Computed values

monoclinic In6 N2 P3 Sb1 (Pm, monoclinic), (010) in-plane biaxial strain of -0.5%
functional: PBEsol
volume: 22.7 Å³ per atom

orthorhombic CH₃Cl₃Sn (Pnma, orthorhombic)
functional: rVV10
volume: 19.1 Å³ per atom
measured: volume 20.38 Å³/atom (293 K, diffraction)

Nb5Mo3 (P4/mmm)
functional: LDA
volume: 16.4 Å³ per atom

K2O (P42/mnm)
functional: SevenNet-l3i5 (machine-learned potential)
volume: 26.9 Å³ per atom
measured: K2O (Fm-3m): volume 22.22 Å³/atom (diffraction)

orthorhombic N (C222₁, orthorhombic), at p = 1.5 GPa
functional: r2SCAN+D3(BJ)
volume: 16.2 Å³ per atom

trigonal Be1 Hg2 Te3 (P-3m1, trigonal)
functional: BEEF-vdW
volume: 26.7 Å³ per atom

rhombohedral In3 O7 V1 (R3m, rhombohedral)
functional: r2SCAN
volume: 14.8 Å³ per atom

orthorhombic ordered CrTeBr₀.₅I₀.₅ (Pmm2, orthorhombic), opposite spins on successive (010) layers
functional: rev-vdW-DF2
volume: 28.0 Å³ per atom

monoclinic Co4 Ni3 (Cm, monoclinic)
functional: PBEsol
volume: 10.4 Å³ per atom

monoclinic ordered K₀.₅Rb₀.₅CdRuCl₆ (C2, monoclinic)
functional: PET-OMat-S (machine-learned potential)
volume: 30.2 Å³ per atom

tetragonal Ir1 Ni2 Ta1 (P4/mmm, tetragonal)
functional: HSE06
volume: 13.0 Å³ per atom

hexagonal Al1 Pd2 Y1 (P6₃/mmc, hexagonal), (0001) in-plane biaxial strain of +2%
functional: r2SCAN-L
volume: 19.2 Å³ per atom